When CsRbLi3Br5 (Cm) is calculated with WC, the volume is 29.3 Å³ per atom.
When Hf2Zr2CN3 (P4/mmm) is calculated with SevenNet-0 (machine-learned potential), the volume is 12.2 Å³ per atom.
In experiments on CaSnO3 (Pm-3m), the volume is 10.97 Å³/atom (diffraction). We ran r²SCAN on calcium tin oxide (#63) and found that its volume is 12.2 Å³ per atom.
We ran GGA-PBEsol on KNa2P (#71) and found that its volume is 23.0 Å³ per atom.
When Tl2GeCl5Br (#107) is calculated with r²SCAN, the volume is 27.2 Å³ per atom.
Measurements on Ga2S3 (Cc) find a volume of 21.34 Å³/atom (294 K, diffraction). When gallium sesquisulfide (#60) is calculated with SCAN+rVV10, the volume is 17.5 Å³ per atom.
When Ba2Y2O5 (C2/m) is calculated with GGA-PBEsol, the volume is 16.9 Å³ per atom.
When Ir3CuAl4 (#123) is calculated with optPBE-vdW, the volume is 13.7 Å³ per atom.